First-principles data

Q: What does PET-OMAD-S (machine-learned potential) give for wollastonite-type calcium metagermanate (+2.4% biaxial strain parallel to (001))?
A: The mean atomic volume is 14.8 Å^3/atom.
Experimentally, unstrained CaGeO3 (P-1) has a volume of 14.31 Å³/atom (diffraction).

Q: What does PET-MAD-S 1.6 (machine-learned potential) give for B2SbAs (Cm) (Cm order with 50% unlike pairs)?
A: The enthalpy of formation is 0.16 eV per atom.

Task: estimate the DFT (PBEsol) result for CoPt2In3 (P-3m1) (remark: without LO-TO splitting).
Answer: highest Γ-point phonon frequency 168 cm-1

Q: What does HSE06+D3 give for C2H9N4O4P (Cc) (pressurized to 3 GPa) (remark: doubtful)?
A: The effective mass of electrons is 3.36 m_0.

Task: estimate the MS2 result for RbBaRhF6 (F-43m).
Answer: calculated lowest direct bandgap 3.112 eV

Q: What does PET-OMat-S (machine-learned potential) give for MgFe2Pd9 (I4/mmm)?
A: The enthalpy of formation is -0.23 eV per atom.

Task: estimate the PET-OMat-S (machine-learned potential) result for GdFeO3-type bismuth nickel oxide.
Answer: mean atomic volume 12.0 Å^3/atom

Q: What does SevenNet-0 (machine-learned potential) give for K2CuAgHf2Se6 (Amm2)?
A: The G_VRH is 12.86 GPa, the VRH-averaged elastic modulus E is 33.47 GPa, the νH is 0.301, the vL (polycrystal) is 2.767 km s⁻¹, the vt (polycrystal) is 1.477 km s⁻¹ and the Debye temperature ΘD from the average sound velocity is 167.2 K.